Calculated properties

With Tersoff (force field), we obtain for 24R-SiC ((0001)-plane biaxial strain: -1.5%) a V/N of 10.1 A^3/atom. In experiments on unstrained SiC (24-layer polytype, R3m), the volume is 10.37 Å³/atom (diffraction).
Calculations on orthorhombic gold gallium fluoride AuGaF₄ (space group Cmmm) (with the lattice vectors of AuScF₄) with B3LYP yield a computed energy band gap of 2.39 eV.
Calculations on SrHfO3 (space group R3m) (at 20 GPa) with RPBE yield a V/N of 13.2 A^3/atom.
Calculations on rhombohedral molybdenum iridium oxide Mo₃IrO₈ (space group R3̄) with DFT-HSE06 yield a net magnetic moment μ of 0.42 μB/atom.
With DFT-PBEsol, we obtain for tetragonal ordered Cd₀.₅Zn₀.₅S (space group P4̄m2) (under 4.5 GPa) a computed energy band gap of 1.53 eV.
With DFT-PBE, we obtain for tetragonal TaTiCN (space group P4/mmm) a density of electronic states g(E) within roughly 0.2 eV on either side of the Fermi level of 0.352 states/eV per atom and a mean Fermi speed of 7.851 10⁵ m/s.
Calculations on orthorhombic ordered Ga₀.₅Al₀.₅P₀.₅Sb₀.₅ (space group Pmm2) with DFT-PBEsol yield a Hill shear modulus of 37.14 GPa, a Young's modulus (Voigt–Reuss–Hill average) of 93.83 GPa, a Poisson's ratio from the Hill-averaged bulk and shear moduli of 0.263, a calculated Vickers hardness (empirical relation) of 5.608 GPa and a longitudinal acoustic velocity (polycrystalline average) of 5.211 km/s.
With DFT-PBEsol, we obtain for a 2D sheet of tungsten molybdenum sulfide W₂MoS₆ (uniaxial strain of +2.4% parallel to the shortest primitive vector) a computed Eg^dir of 1.734 eV.
Calculations on TaTiC2 (space group R-3m) (on the lattice of WTiC2) with LAK yield a density of electronic states g(E) within roughly 0.2 eV on either side of the Fermi level of 0.268 states/eV per atom and a mean Fermi speed of 7.558 10⁵ m/s.
With DFT-PBEsol, we obtain for beta-MnB ((001)-plane biaxial strain: +3%) a longest Mn–X distance (X = first-shell neighbor) of 2.206 Å and an out-of-plane strain normal to (001) of -1.642 %.
Calculations on tetragonal Gd-Pt-Cd compound Gd₂Pt₂Cd (space group P4/mbm) with PBE+U yield a largest atomic spin magnetic moment of 6.950 μB.
Calculations on Li6CS (space group P-6m2) (-1.5% biaxial strain in the (0001) plane) with DFT-PBEsol yield a calculated density of 1.495 g/cc and an out-of-plane strain normal to (0001) of 0.190 %.
Calculations on cristobalite-type BPO₄ with DFT-r2SCAN yield an electron effective mass of 0.56 mₑ.
With DFT-r2SCAN, we obtain for tetragonal calcium palladium arsenide CaPd₂As₂ (space group I4/mmm) ((001)-plane biaxial strain: -1.5%) a V/N of 18.7 A^3/atom.
With SevenNet-0 (machine-learned potential), we obtain for double perovskite ScPb₂SbO₆ a Hill shear modulus of 74.13 GPa, a Young's modulus (Voigt–Reuss–Hill average) of 190.2 GPa, an elastic modulus C11 of 257.2 GPa, an elastic modulus C12 of 90.61 GPa, an elastic modulus C44 of 68.58 GPa and a Poisson's ratio from the Hill-averaged bulk and shear moduli of 0.283.
With DFT-PBEsol, we obtain for rhombohedral perovskite KNbO₃ a calculated density of 4.668 g/cc, a mean nearest-neighbour (NN) spacing of 2.070 Å, a lattice parameter a of 5.653 Å, a c-axis length of 6.942 Å and a closest interatomic contact involving niobium of 1.900 Å. Measurements on KNbO3 (orthorhombic, Amm2) find a density of 4.617 g/cm³.